Calculated properties

TiNi3 [R-3m]; PET-OMat-S (machine-learned potential); average volume per atom: 12 Å³/atom; vs experimental value: TiNi3 (P63/mmc): volume 11.67 Å³/atom (diffraction)
CaSeF6 [C2/m]; PET-MAD-S 1.6 (machine-learned potential); average volume per atom: 17 Å³/atom
MoTiNbS6 [P3m1], (0001) plane strained biaxially by -1%; HSE06+D3(BJ); average volume per atom: 17 Å³/atom
In3BP4 [R-3m], at 6 GPa; MACE-MPA-0 (machine-learned potential); average volume per atom: 17 Å³/atom
VLiCs2I6 [P-3m1], uniaxial strain ε = +3% along [0001]; SevenNet-0 (machine-learned potential); average volume per atom: 42 Å³/atom
Pt4Sr2Si3 [I-4m2], (100) plane strained biaxially by -2%; r2SCAN; average volume per atom: 19 Å³/atom
TaMoS4 [P-6m2], uniaxial strain ε = -1% along [0001]; LDA; average volume per atom: 17 Å³/atom
NiFe5Mn2 [Imm2]; PBEsol; average volume per atom: 10 Å³/atom
SrGeSb2O8 [C2/m]; r2SCAN; average volume per atom: 14 Å³/atom
Sn3Ge2 [Imm2]; PBEsol; average volume per atom: 30 Å³/atom
PbCu2BeTe4 [P1]; PBEsol; average volume per atom: 27 Å³/atom
HfZrO4 (HZO) [Pm]; r2SCAN; average volume per atom: 11 Å³/atom
Ag2Ba3Sb4 [C2/m]; PBEsol; average volume per atom: 32 Å³/atom
MoNi3 [Pmmm]; optB88-vdW; average volume per atom: 12 Å³/atom; vs experimental value: MoNi3 (Pmmn): volume 11.90 Å³/atom (diffraction)
Al5W2Ta [P4/mmm]; optB88-vdW; average volume per atom: 16 Å³/atom
SeO3 (selenium trioxide) [Cmcm]; r2SCAN+D3(BJ); average volume per atom: 19 Å³/atom; vs experimental value: SeO3 (P-421c): volume 15.32 Å³/atom (diffraction)